{"formula": "Ti2Ta2W2C3", "sg": "No. 12", "xc": "rSCAN", "remark": "doubtful: it includes the strain energy of another functional's geometry", "E_f [eV/atom]": -0.60}
{"formula": "MnBSi", "sg": "P21/m", "xc": "HSE06", "calculated Eg [eV]": 0.00}
{"formula": "Sr2SnH8", "sg": "No. 12", "xc": "DD-r2SCANH", "calculated Eg [eV]": 4.10}
{"formula": "Mg4Au3Pb", "sg": "No. 166", "xc": "PET-OMAD-S (machine-learned potential)", "Hill shear modulus [GPa]": 15.99, "polycrystalline Young's modulus (Hill) [GPa]": 44.41, "C11 [GPa]": 107.8, "C12 [GPa]": 55.98, "C13 [GPa]": 50.05, "C33 [GPa]": 80.09}
{"formula": "TiCu2", "sg": "No. 63", "case": "+1.5% uniaxial strain along [001]", "xc": "r2SCAN", "distance from Ti to its farthest first-shell neighbor [angstrom]": 2.956, "average lateral strain [%]": -0.326}
{"formula": "Ge5S2Se2Te", "sg": "C2/m", "xc": "PET-OMat-S (machine-learned potential)", "remark": "without LO-TO splitting", "highest phonon wavenumber at q = 0 (without LO–TO splitting) [cm-1]": 200}
{"formula": "HfCoNiSi3", "sg": "No. 160", "xc": "HSE06", "near-Fermi-level density of states (DOS, window half-width ≈ 0.2 eV) [states/eV per atom]": 0.234}
{"formula": "TiVO4", "sg": "No. 47", "xc": "PBEsol", "magnetic moment per atom [μ_B/atom]": 0.17}
{"formula": "RbMnP", "sg": "P4/nmm", "xc": "LDA", "remark": "doubtful: the result may owe much to the strain of another method's geometry", "near-Fermi-level density of states (DOS, window half-width ≈ 0.2 eV) [states/eV per atom]": 0.631, "highest spin magnetic moment among all atomic sites [μ_B]": 2.419, "experiment": "ordered moment 3.87 μB (powder, for Mn, 12.5 K, neutron diffraction)"}
{"formula": "Ca3CoO6", "sg": "Fm-3m", "xc": "r2SCAN", "589 nm reflectivity [%]": 8.630, "refractive index n (λ = 589 nm)": 1.818, "absorption index k at 589 nm": 0.133, "refractive index n (λ = 193 nm)": 1.721, "absorption index k at 193 nm": 0.909}
{"formula": "1T-TiS2", "case": "+4.5% shear strain between [1-100] and [11-20]", "xc": "HSE06+D3(BJ)", "remark": "doubtful", "calculated minimum direct band gap [eV]": 0.927}
{"formula": "Ni3In", "sg": "No. 194", "xc": "BEEF-vdW", "calculated Eg [eV]": 0.00, "experiment": "band gap 0 eV (a metal, no gap)"}
{"formula": "Hf5Mo4Fe", "sg": "P4/mmm", "xc": "SevenNet-l3i5 (machine-learned potential)", "remark": "without LO-TO splitting", "highest phonon wavenumber at q = 0 (without LO–TO splitting) [cm-1]": 183}
{"formula": "Ta4SnC2Se", "sg": "No. 187", "xc": "RPA@r2SCAN", "E_f [eV/atom]": -0.56}
{"formula": "Ni3Au6Sn2Bi", "sg": "P3m1", "xc": "r2SCAN", "near-Fermi-level density of states (DOS, window half-width ≈ 0.4 eV) [states/eV per atom]": 0.489}
{"formula": "GaN", "sg": "R3m", "xc": "HSE06+BSE", "real part of the complex refractive index at 589 nm with excitonic effects": 2.461, "experiment": "GaN (wurtzite, P63mc): refractive index 2.5 (298 K, near band gap energy)"}
{"formula": "Os3Ge", "sg": "P63/mmc", "xc": "HSE06", "volume [Å3/atom]": 14.0}
{"formula": "CdHgZnTe3", "sg": "No. 156", "xc": "PBEsol", "remark": "doubtful: the gap is so narrow that the bands may be crossed or inverted", "calculated Eg [eV]": 0.12}
{"formula": "CsMnC3N3", "sg": "Fm-3m", "xc": "PBEsol", "magnetic moment per atom [μ_B/atom]": 0.12}
{"formula": "TaW7", "sg": "No. 123", "xc": "LDA", "E_f [eV/atom]": -0.06}
{"formula": "AlOBr", "sg": "No. 59", "xc": "r2SCAN+D3(BJ)", "bulk modulus [GPa]": 52}
{"formula": "HfZr2Ge2", "sg": "No. 156", "xc": "PBEsol", "near-Fermi-level density of states (DOS, window half-width ≈ 0.2 eV) [states/eV per atom]": 0.554}
{"formula": "Cr2BiTe6", "sg": "No. 162", "case": "spins alternating (0001) planes", "xc": "HLE17", "magnetic moment per atom [μ_B/atom]": 0.00}
{"formula": "ZnSnSSe", "sg": "No. 186", "case": "+1% biaxial strain in the (0001) plane, other dimensions held", "xc": "LDA", "calculated minimum direct band gap [eV]": 1.155}